Formula & Symmetry & System & experiment & Method & Theoretical lowest direct band-gap energy E$_{dir}$ [eV] \\
\hline
β-Si3N4 & P63/m & -1.5% biaxial strain in the (0001) plane & unstrained Si3N4 (Fd-3m): band gap = 4.85 eV (powder, soft X-ray emission and absorption) & HSE06@PBE & 5.822 \\
wurtzite ZnO & P63mc & +1.8% shear strain between [0001] and [11-20] & unstrained ZnO (wurtzite, P63mc): band gap = 3.37 eV (bulk) & HSE06@PBE & 2.447 \\